Calculated properties

| crystal | space group | case | method | remark | result | experiment |
|---|---|---|---|---|---|---|
| FeZrAs2 | P4/nmm | - | HSE | - | density of states N(E) averaged over approximately E_F ± 0.4 eV 0.281 states/eV per atom | - |
| orthorhombic As1 Cd1 P1 Sn1 | I2₁2₁2₁ | - | GGA-PBEsol | - | formation energy from the elements -0.07 eV per atom | - |
| CaGeO3 perovskite | Pnma | - | DFT-LDA | doubtful: it includes the strain energy of another functional's geometry | formation energy from the elements -2.70 eV per atom | CaGeO3 (P-1): formation enthalpy = -1280 kJ/mol, or -2.66 eV/atom (298 K, thermochemical tables) |
| Nb₂CuC MAX phase(112̄0) surface | - | 6.2 Å thin film | r2SCAN+SOC | doubtful: it includes the strain energy of another functional's geometry | surface energy γ 2.25 J/m^2 | - |
| tetragonal Bi2 I1 Nd1 O4 | P4/mmm | - | GGA-PBEsol | - | density of states N(E) averaged over approximately E_F ± 0.4 eV 0.603 states/eV per atom; DOS spin polarization near E_F 97.93 %; highest spin magnetic moment among all atomic sites 2.800 μ_B | - |
| SnSi4C3Ge2 | Imm2 | sheet, 1 layer | r2SCAN+rVV10 | doubtful: differences from other cells or methods may come from unequal k-meshes, smearings or other settings | density of states N(E) averaged over approximately E_F ± 0.2 eV 0.150 states/eV per atom | - |
| alpha-sodium monouranate(100) surface | - | 5.7 Å thin film | HSE | - | E_vac − E_VBM 6.43 eV | - |
| orthorhombic Co1 Ni2 Si5 V1 | Imm2 | - | PET-OMat-S (machine-learned potential) | without LO-TO splitting | highest phonon wavenumber at q = 0 (without LO–TO splitting) 376 cm⁻¹ | - |
| PdCuZnAl | - | (110) film, about 11 Å thick, with Ga for the outermost Al | HSEsol | - | vacuum work function 4.84 eV | - |
| Cd2Hg2Se3Te | P1 | neutral Se vacancy (site 3 of 3), 32-atom cell | N12-SX | - | calculated width of the largest electronic gap close to E_F 1.276 eV; calculated energy of the lowest unoccupied state relative to the highest occupied state 1.276 eV | - |
| PdAl2 | - | (110) film, about 15 Å thick, with Ga for the outermost Al | r²SCAN | - | density of states N(E) averaged over approximately E_F ± 0.2 eV 0.382 states/eV per atom | - |
| tetragonal Hf1 N5 Ti2 V2(110) surface | I4/mmm | 6.3 Å thin film | HSE | - | density of states N(E) averaged over approximately E_F ± 0.2 eV 0.312 states/eV per atom | - |
| monoclinic Ag2 Cd1 S1 Se3 Sn1 | Cm | Te atom occupying a Se lattice site (site 2 of 2), 1 of 12 replaced | DFT-LDA | doubtful: it includes the strain energy of another functional's geometry | ΔE_sub 0.35 eV | - |
| Ni5Al2In | Cmmm | - | PBEsol+DMFT | - | calculated E_g 0.00 eV | - |
| cubic B1 Fe2 Rh6(111) surface | Fm3̄m | 8.9 Å thin film | HSE | doubtful: it includes the strain energy of another functional's geometry | surface energy γ 2.08 J/m^2 | - |
| orthorhombic Ni1 Sc1 Si3(100) surface | Cmmm | 7.6 Å thin film | GGA-PBEsol | - | vacuum work function 4.66 eV | - |